Crystal  Space group  System  Method  Remark  Highest phonon wavenumber at q = 0 (without LO–TO splitting) [cm-1]  experiment
Ti₃Ni₂  P3̄m1  -  SevenNet-l3i5 (machine-learned potential)  without LO-TO splitting  233  -
anti-NiAs-type niobium(III) nitride  -  +2% biaxial (0001) strain at constant perpendicular cell length  PET-MAD-S 1.6 (machine-learned potential)  without LO-TO splitting  652  -
pyrite-type RuS2  Pa-3  -  DFT-PBEsol  without LO-TO splitting  438  -
Ta₂VN₃  P6̄2m  -  DFT-PBEsol  without LO-TO splitting  714  -
B₂AsSb  P4̄m2  -  DFT-PBEsol  without LO-TO splitting  674  -
ordered Zr₀.₅Hf₀.₅O₂  I4₁/a  -  PET-OMAD-S (machine-learned potential)  without LO-TO splitting  691  -
ceria (CeO2)  Fm-3m  +1% uniaxial strain along [111]  DFT-PBEsol  without LO-TO splitting  433  unstrained CeO2 (cubic fluorite, Fm-3m): highest zone-centre phonon = 464 cm⁻¹ (ceramic, 300 K, Raman scattering)
GeCoSi  F4̄3m  -  DFT-PBEsol  without LO-TO splitting  298  -